DFT results

formula	space group	case	functional	volume [Å³ per atom]	expt.
Ba5V5O14	P-3m1, trigonal	+0.5% equibiaxial strain in (0001)	PET-OMat-S (machine-learned potential)	15	-
C10H6Tl2F4N4	C2/m	-	rVV10	12	-
TiSnS4	P-4m2, tetragonal	-	DFT (r2SCAN)	22	-
In2Ti2O7	C2/m, monoclinic	+1% equibiaxial strain in (001)	DFT (r2SCAN)	14	-
orthorhombic WO3	Pbcn, orthorhombic	at a pressure of 12 GPa	DFT (r2SCAN)	12	WO3 (P21/c) at ambient pressure: volume 13.22 Å³/atom (diffraction)
GeSi5	C222	+3% biaxial strain in the (001) plane	SG4	21	-
Cs2GeCl5Br	I4mm, tetragonal	[001] axis strained uniaxially by +1.5%	hybrid DFT (HSE06)	33	-
PdNiAu6	I4/mmm, tetragonal	-1% equibiaxial strain in (001)	DFT (r2SCAN)	16	-